DFT results

Compound; Symmetry; Case; Method; Result; experiment
L21 AlCo2Ta; -; uniaxially strained by -2.25% along [110]; DFT (PBEsol); "density of states within about 0.2 eV of the Fermi level 0.489 states/eV per atom; mean Fermi velocity 2.768 10⁵ m/s; spin polarisation near the Fermi level 10.81 %; largest spin moment on one atom 0.967 μB; energy relative to the unstrained cell 6.062 meV/atom; uniaxial stress, positive in tension -6.314 GPa"; unstrained AlCo2Ta (Fm-3m): ordered moment = 0.75 μB (for Co)
InGaSe2; P3m1; -; rVV10; volume 28.1 Å³/atom; -
Hf2ZrVZn2Ga2; C222; -; PET-OMat-S (machine-learned potential); "transverse speed of sound in a polycrystal 2.237 km/s; elastic Debye temperature 288.3 K"; -
Ti4N3; Cmmm; -; optB88-vdW; density of states within about 0.2 eV of the Fermi level 0.536 states/eV per atom; -
W4S3Se5; P3m1; +2.4% biaxial strain in the (0001) plane; PET-OMAD-S+D3(BJ) (machine-learned potential); lowest optical phonon at the zone centre (negative if imaginary) 20.50 cm⁻¹; -
TiHfCN; Pmma; -; DFT (PBEsol); "density of states within about 0.2 eV of the Fermi level 0.412 states/eV per atom; shear modulus (Hill average) 142.6 GPa; Young's modulus (Hill average) 361.2 GPa; Poisson's ratio (Hill average) 0.267; longitudinal speed of sound in a polycrystal 6.816 km/s; transverse speed of sound in a polycrystal 3.846 km/s"; TiHfCN (alloy, Fm-3m): Poisson's ratio = 0.21 (sound velocity)
In2Zr6N; Fm-3m; -; DFT (LDA); density of states within about 0.2 eV of the Fermi level 1.154 states/eV per atom; -
In6P5As; C222; -; PET-MAD-S 1.6 (machine-learned potential); "lowest optical phonon at the zone centre (negative if imaginary) 60.41 cm⁻¹; mean lattice thermal conductivity at 300 K 36.24 W/(m K); mean lattice thermal conductivity at 300 K with a single isotope of each element 36.39 W/(m K)"; -